DFT results

Formula; Symmetry; Case; Method; Remark; Theoretical band gap [eV]; measured
Pd2VZn; No. 65; -; HSE06; -; 0.00; -
TiPt3S3Se5; Pm; on the lattice of ZrPt3S3Se5; PBEsol+DMFT; -; 0.31; -
AlOV2; No. 194; -; HSE06; -; 0.00; -
O4PbSi; No. 65; using the SnSiO4 cell parameters; HSE06; -; 2.81; -
Fr2Na6SeTe3; No. 42; -; HSE06; -; 2.08; -
cubic zinc peroxide; -; -; SCAN; -; 2.87; ZnO2 (Pa-3): band gap = 4.5 eV (nanostructure, optical measurement)
CaNi2P2; No. 139; -; HSEsol; -; 0.00; -
AsBa5P7; No. 8; -; r²SCAN; -; 1.00; -
magnesium hexafluorotitanate; No. 225; -; PBEsol+U; -; 4.95; -
Ca4SeSF4; C2/m; -; HISS; -; 4.65; -
MoS5SeW2; No. 8; -; PBEsol+DMFT; -; 0.98; -
tetradymite (Bi2STe2); No. 166; under uniaxial strain of -1% in the [11-20] direction; DD-r2SCANH+SOC; -; 0.23; unstrained Bi2STe2 (R-3m): band gap = 0.22 eV (polycrystal, from the Seebeck coefficient against temperature)
As3La6SbSe2; No. 5; using the Y6SbAs3Se2 cell parameters; vdW-DF2; -; 0.00; -
BaCuSn; No. 187; -; r²SCAN; -; 0.00; -
AsMgNa; No. 166; -; PBEsol; -; 0.99; -
YSc2InN4; R3m; -; TM; -; 0.80; -
Hg4SSeTe3Zn; No. 8; using the CdHg4SSeTe3 cell parameters; HSE06; -; 0.00; -
Au6HgPd; No. 139; -; MS0; -; 0.00; -
AuCaSbSr; No. 216; under uniaxial strain of +0.75% in the [100] direction; HSE06; -; 0.65; -
ordered NbGa0.5Al1.5; No. 166; -; r²SCAN; -; 0.00; -
BaBiSe3; Imma; -; MS-PBEl; -; 0.00; BaBiSe3 (orthorhombic BaBiSe3 type, P212121): band gap = 0.9 eV (powder, 300 K, diffuse reflectance)
Cu2HgPt8Zn; No. 139; -; HSE06; -; 0.00; -
Pt2RhZn; No. 65; (001)-plane biaxial strain: -4.5%; OFR2; -; 0.00; -
NaGaPH; P3m1; -; DD-RSH-CAM; -; 2.86; -
titanium trisulfide; No. 63; -; PBEsol+DMFT; -; 0.45; TiS3 (P21/m): band gap = 0.9 eV (77 K, photocurrent spectroscopy)
half-Heusler AsCoZr; -; -; SCAN0; -; 2.76; -
CrMo3Zr2; No. 166; -; HSE06; -; 0.00; -
Be7HgS5Se3; No. 156; -; r2SCAN+SOC; -; 1.51; -
AsIn4P2Sb; No. 115; -; HSE06; -; 0.56; -
Ga4InP3Sb2; No. 160; (0001)-plane biaxial strain: +3%; PBEsol; -; 0.00; -
Cs2AgGaCl6; Fm-3m; -; HSE06; -; 2.38; -
Sr2FeAuP2; P-6m2; -; HSE06; "not the ground state; doubtful: the run may have ended in a false, metastable or unconverged electronic or spin state"; 0.00; -